Computed values

| Formula | Space group | Case | lab value | Method | Remark | Highest phonon wavenumber at q = 0 (without LO–TO splitting) [cm⁻¹] |
|---|---|---|---|---|---|---|
| HgMg2S2Se | P3m1, no. 156 | - | - | PBEsol | without LO-TO splitting | 332 |
| Sn2FeTaO6 | P4/mmm | - | - | SevenNet-0 (machine-learned potential) | not the ground state; without LO-TO splitting | 653 |
| AlN2Sc | P4/mmm, no. 123 | -0.8% biaxial strain in the (110) plane | - | r²SCAN | without LO-TO splitting | 672 |
| alpha-quartz beryllium fluoride | - | +1.5% biaxial strain in the (0001) plane | - | MACE-MPA-0+D3(BJ) (machine-learned potential) | without LO-TO splitting | 816 |
| Ge2O6TiZr | Fm-3m, no. 225 | - | - | MACE-MPA-0 (machine-learned potential) | without LO-TO splitting | 837 |
| antifluorite Li2S | Fm-3m | +1.2% biaxial strain in the (110) plane | unstrained Li2S (Fm-3m): highest zone-centre phonon = 373 cm⁻¹ (powder, Raman spectroscopy) | PBE | without LO-TO splitting | 372 |
| Li2NbO6Ta | Pmm2, no. 25 | - | - | SevenNet-l3i5 (machine-learned potential) | without LO-TO splitting | 908 |
| BiBr6CuK2 | Fm-3m, no. 225 | - | - | RPBE | without LO-TO splitting | 170 |
| AlGaP2 | P-4m2, no. 115 | -2.25% uniaxial strain along [110] | - | PBEsol | without LO-TO splitting | 437 |
| YLuAl2O6 | I-42m | - | - | PBE | without LO-TO splitting | 780 |
| Cd5SSe2Te2 | R3m, no. 160 | - | - | Stillinger-Weber (force field) | without LO-TO splitting | 346 |
| tetragonal tungsten(VI) oxide | P4/nmm, no. 129 | -4.5% biaxial strain in the (110) plane, other dimensions held | - | PBE | without LO-TO splitting | 1161 |
| AgCu5Sn2 | Pm, no. 6 | - | - | MACE-MPA-0 (machine-learned potential) | without LO-TO splitting | 182 |
| LuScZr2O7 | Imma | - | - | PBEsol | without LO-TO splitting | 788 |
| B2 CoTi | - | - | - | PBE | doubtful; without LO-TO splitting | 218 |
| Al2As2Mg | R-3m, no. 166 | - | - | PBE+D3(BJ) | doubtful; without LO-TO splitting | 433 |
| MoTa | Cmmm, no. 65 | - | - | PET-OMat-S (machine-learned potential) | without LO-TO splitting | 207 |
| AlGa3Se6 | Cm, no. 8 | - | - | SevenNet-0 (machine-learned potential) | doubtful: it relaxed to a cell whose proportions differ from the given one's by over 8%; without LO-TO splitting | 321 |
| Al2AsSb | Pmn2_1, no. 31 | - | - | LDA | without LO-TO splitting | 364 |
| Ge5Si | I-4m2, no. 119 | at 1.5 GPa | - | PET-OMAD-S (machine-learned potential) | without LO-TO splitting | 391 |
| PbSe | - | sheet | - | LDA | without LO-TO splitting | 174 |
| Cl6Cs5Rb | P2/m, no. 10 | - | - | WC | without LO-TO splitting | 154 |
| Hf2KO6Sc | P4/mmm, no. 123 | - | - | SevenNet-0 (machine-learned potential) | without LO-TO splitting | 826 |
| HfN2Ti | P4/mmm, no. 123 | +2% biaxial strain in the (001) plane | - | PBEsol | without LO-TO splitting | 592 |
| rock-salt NaCl | - | - | NaCl (Fm-3m): highest zone-centre phonon = 164 cm⁻¹ (film, far-infrared transmission) | MACE-MPA-0 (machine-learned potential) | without LO-TO splitting | 146 |
| hcp elemental silver | - | -2% biaxial strain in the (0001) plane | - | LDA | without LO-TO splitting | 185 |
| Nb3W | P4/mmm, no. 123 | +0.8% biaxial strain in the (100) plane | - | PBEsol | without LO-TO splitting | 242 |
| Al5GaP6 | P31m, no. 157 | -1.6% biaxial strain in the (0001) plane | - | PET-MAD-S 1.6 (machine-learned potential) | without LO-TO splitting | 456 |
| BInSb2 | P3m1, no. 156 | - | - | PET-OMat-S (machine-learned potential) | without LO-TO splitting | 486 |
| CsLaSn2S6 | P4/mmm | - | - | PET-OMat-S (machine-learned potential) | without LO-TO splitting | 303 |
| HfO2 | P42/nmc | +4.5% shear strain between [001] and [100] | unstrained HfO2 (P21/c): highest zone-centre phonon = 773 cm⁻¹ (Raman scattering) | PBE | without LO-TO splitting | 658 |
| BrCs3I2 | P4/mmm, no. 123 | - | - | PBEsol | without LO-TO splitting | 88 |